{"formula": "orthorhombic ordered Hf0.25Ti0.75Se2", "sg": "Cmmm, #65", "xc": "DFT-PBEsol", "largest on-site spin moment [Bohr magnetons]": 0.400}
{"formula": "monoclinic ordered HfVW0.5Mo0.5", "sg": "C2/m, #12", "xc": "SevenNet-0 (machine-learned potential)", "bulk modulus K [GPa]": 175}
{"formula": "tetragonal PbTiO3", "sg": "P4mm, #99", "case": "pressurized to 8 GPa", "xc": "DFT (r2SCAN)", "relative volume variation [%]": -8.759}
{"formula": "WMo3S8", "sg": "Imm2", "xc": "PET-OMat-S+D3(BJ) (machine-learned potential)", "polycrystalline shear modulus in the Voigt-Reuss-Hill approximation [GPa]": 36.83, "VRH Young's modulus [GPa]": 91.70, "Poisson's ratio (Voigt–Reuss–Hill average)": 0.245}
{"formula": "trigonal Al2InN3", "sg": "P-3m1, #164", "case": "under biaxial strain of -1% in the (0001) plane", "xc": "DFT-PBE", "lattice constant a [angstrom]": 2.997, "cell length c [angstrom]": 7.541, "D_calc [g/cc]": 5.968, "mean distance to the closest neighbouring atom [angstrom]": 2.099, "d_min(Al–first shell) [angstrom]": 2.056, "maximum first-shell Al–neighbour separation r_max [angstrom]": 2.089}
{"formula": "rhombohedral SrNi3VO8", "sg": "R-3m, #166", "xc": "DFT (r2SCAN)", "largest on-site spin moment [Bohr magnetons]": 0.900}
{"formula": "hexagonal ScPbAsI2", "sg": "P-6m2, #187", "xc": "r2SCAN+rVV10", "heat of formation [eV per atom]": -0.71}
{"formula": "beta-Sn3N4", "sg": "P6_3/m, #176", "xc": "PET-MAD-S 1.6 (machine-learned potential)", "volume [Å³ per atom]": 16.8}
{"formula": "rhombohedral RuNi", "sg": "R-3m, #166", "case": "under biaxial strain of -0.75% in the (0001) plane", "xc": "DFT-PBE", "DOS within ~0.2 eV of EF [states/eV per atom]": 1.359, "Fermi-surface average of vF [10⁵ m/s]": 3.598, "strain energy per atom [meV atom⁻¹]": 2.667, "⟨σ∥⟩ (tension positive) [GPa]": -4.355}
{"formula": "SiGe", "sg": "Imm2", "xc": "DFT-PBE", "heat of formation [eV per atom]": 0.02}
{"formula": "half-Heusler HfNiSn", "sg": "F-43m, #216", "case": "uniaxial strain ε = -4.5% along [111]", "xc": "DFT (r2SCAN)", "volume [Å³ per atom]": 18.2, "experimental value": "unstrained HfNiSn (F-43m): volume 18.76 Å³/atom (diffraction)"}
{"formula": "monoclinic ordered Na0.5Li0.5NiO2", "sg": "C2/m, #12", "case": "under biaxial strain of +2% in the (001) plane", "xc": "DFT-PBE", "volume [Å³ per atom]": 9.7}
{"formula": "trigonal TiSi5C6", "sg": "P31m, #157", "xc": "DFT-PBE", "electron band mass [m_0]": 0.66}
{"formula": "trigonal W3MoCrN5", "sg": "P3m1, #156", "xc": "LAK", "remark": "doubtful", "largest on-site spin moment [Bohr magnetons]": 2.071}
{"formula": "monoclinic PtNi3SiGe3", "sg": "Pm, #6", "case": "(001) in-plane biaxial strain of -3.6%, no out-of-plane cell relaxation", "xc": "DFT-PBEsol", "mean distance to the closest neighbouring atom [angstrom]": 2.301, "d_min(Pt–first shell) [angstrom]": 2.317, "maximum first-shell Pt–neighbour separation r_max [angstrom]": 2.741}
{"formula": "trigonal ordered In0.5Ga0.5Sb", "sg": "P3m1, #156", "case": "pressurized to 6 GPa", "xc": "PET-OMAD-S (machine-learned potential)", "frequency of the lowest Γ-point optical mode (negative values denote imaginary frequencies) [cm-1]": 18.98}
{"formula": "WMoSe6", "sg": "P4/mmm", "xc": "DFT-PBE", "volume [Å³ per atom]": 30.2}
{"formula": "orthorhombic WTiO4", "sg": "Cmmm, #65", "case": "uniaxial strain ε = +0.5% along [001]", "xc": "DFT-PBEsol", "lattice constant a [angstrom]": 6.621, "b [angstrom]": 6.848, "cell length c [angstrom]": 2.855, "D_calc [g/cc]": 7.587, "mean distance to the closest neighbouring atom [angstrom]": 1.971, "d_min(Ti–first shell) [angstrom]": 1.967}
{"formula": "tetragonal LaYFe2O6", "sg": "P4/mmm, #123", "xc": "DFT (LDA)", "DOS within ~0.2 eV of EF [states/eV per atom]": 0.465, "electron spin polarization in an energy window around EF [%]": -53.77, "largest on-site spin moment [Bohr magnetons]": 2.729}
{"formula": "Cd", "sg": "R-3m", "xc": "vdW-DF-cx", "remark": "doubtful: it relaxed to a cell whose proportions differ from the given one's by over 8%", "volume [Å³ per atom]": 21.1, "experimental value": "Cd (P63/mmc): volume 21.59 Å³/atom (diffraction)"}
{"formula": "tetragonal ordered Zn0.5Hg0.5Te", "sg": "P-4m2, #115", "case": "(001) in-plane biaxial strain of +1.5%, no out-of-plane cell relaxation", "xc": "DFT-PBEsol", "mean distance to the closest neighbouring atom [angstrom]": 2.716, "d_min(Zn–first shell) [angstrom]": 2.678, "maximum first-shell Zn–neighbour separation r_max [angstrom]": 2.678}
{"formula": "hexagonal TiSiC2", "sg": "P6_3mc, #186", "case": "under biaxial strain of +1% in the (0001) plane", "xc": "DFT-PBE", "remark": "without LO-TO splitting", "highest optical phonon frequency at Γ [cm-1]": 775}
{"formula": "monoclinic ordered Sn0.25Ge0.25Si0.5O2", "sg": "Pm, #6", "case": "under biaxial strain of -1.5% in the (001) plane", "xc": "rigid-ion Morse (force field)", "volume [Å³ per atom]": 9.3}
{"formula": "tetragonal AlTaO4", "sg": "I4_1md, #109", "case": "cell parameters taken from VTaO4", "xc": "DFT (r2SCAN)", "mean distance to the closest neighbouring atom [angstrom]": 1.936, "mean Al-site bond distance (CN = 6) [angstrom]": 1.985}